Calculated properties

* YNbO4 in Cmmm, at 5 GPa: PBE0@PBE calculated Eg^dir 5.186 eV [experiment: YNbO4 (C2/c) at ambient pressure: band gap 4.1 eV (powder, absorption edge and luminescence excitation)]
* Sb2SeTe2, sheet: r2SCAN meta-GGA calculated Eg^dir 0.985 eV
* cubic TiSrO3 in Pm-3m: HSEsol calculated Eg^dir 3.577 eV [experiment: smallest direct gap 3.75 eV (cubic perovskite)]
* AuCl in P42/ncm: HSE06@PBE calculated Eg^dir 2.838 eV
* CdPbTe2 in P3m1, on the lattice of CdHgTe2: r²SCAN+D3(BJ) (remark: doubtful: the gap is so narrow that the bands may be crossed or inverted) calculated Eg^dir 1.120 eV
* LiPO2H2 in C2/m: DFT-LDA calculated Eg^dir 4.858 eV
* PdRb2Te2 in Immm, (001) biaxial strain, ε = +1.5%: DFT (PBE) calculated Eg^dir 1.006 eV
* Ba4HfZr3O12 in Im-3m, -2% biaxial strain in the (001) plane: HSE06@PBE calculated Eg^dir 5.190 eV
* Cd2MgSe3 in P21: HSE03 calculated Eg^dir 2.001 eV
* Rb2Cs3Br2I3 in I4/mmm: DFT (PBE) calculated Eg^dir 3.817 eV
* Hf2ZrTiO8 in R3m, at 8 GPa: r2SCAN meta-GGA calculated Eg^dir 2.488 eV
* edgarbaileyite (Hg6Si2O7): HSE06@PBE calculated Eg^dir 2.553 eV
* RhLiRb2F6 in P-3m1: HSE06@PBE calculated Eg^dir 4.619 eV
* BiSbSeTe2 in P21/m, +2.4% biaxial strain in the (010) plane, other dimensions held: HSE06+D3(BJ) calculated Eg^dir 0.663 eV
* Sn3SiSe8 in P-3m1: HSE06 hybrid DFT calculated Eg^dir 1.351 eV
* rutile GeO2 in P42/mnm, +1.5% uniaxial strain along [110], other dimensions held: HSE06+D3(BJ) calculated Eg^dir 2.912 eV [experiment: unstrained GeO2 (rutile, P42/mnm): band gap 4.68 eV]
* Hf3Sr2BaO9 in P-3m1: HSE06 hybrid DFT calculated Eg^dir 5.480 eV
* LaGe2NbO6 in Amm2: HSE06@PBE calculated Eg^dir 4.435 eV
* GeSiO4 in Cmmm, constrained to the HfSiO4 lattice: HSE06@PBE calculated Eg^dir 3.058 eV
* rhombohedral Al4C3 in R-3m: DFT (PBEsol) calculated Eg^dir 1.888 eV
* SnSr3I8 in P3m1: HSE06@PBE calculated Eg^dir 2.783 eV
* La2ZnP2Te in P-6m2: PBE0@PBE calculated Eg^dir 3.132 eV
* GaInAl2O6 in P-3m1, [0001] axis strained uniaxially by +2.25%: revPBE calculated Eg^dir 3.108 eV
* Cd3SeTe2 in I-4m2: DFT (PBE) calculated Eg^dir 0.526 eV
* InSb-I: HSE06 hybrid DFT (remark: doubtful: the gap is so narrow that the bands may be crossed or inverted) calculated Eg^dir 0.097 eV [experiment: band gap 0.16 eV]
* Sn3N4 in P31c: DFT (PBE) calculated Eg^dir 0.368 eV [experiment: Sn3N4 (γ, spinel, Fd-3m): band gap 1.55 eV]
* SnGe3O8 in C2/m: PBE0@PBE calculated Eg^dir 4.106 eV
* wurtzite CuI: DFT (PBEsol) calculated Eg^dir 1.024 eV [experiment: CuI (F-43m): band gap 3.12 eV]
* wurtzite GaN in P63mc, constrained to the AlN lattice: HSE06+D3(BJ)-ATM calculated Eg^dir 3.705 eV [experiment: unstrained GaN (P63mc): band gap 3.4 eV (bulk)]
* zincblende GaP in F-43m: HSE06+D3(BJ) calculated Eg^dir 2.899 eV [experiment: smallest direct gap 2.77 eV (298 K, spectroscopic ellipsometry)]
* Al4PAs2Sb in Pmm2, (001) biaxial strain, ε∥ = +3%, ε⊥ = 0: HSE06@PBE calculated Eg^dir 1.524 eV
* GaInSe2 in R3m, [1-100] axis strained uniaxially by +4.5%: r²SCAN+D3(BJ) calculated Eg^dir 0.517 eV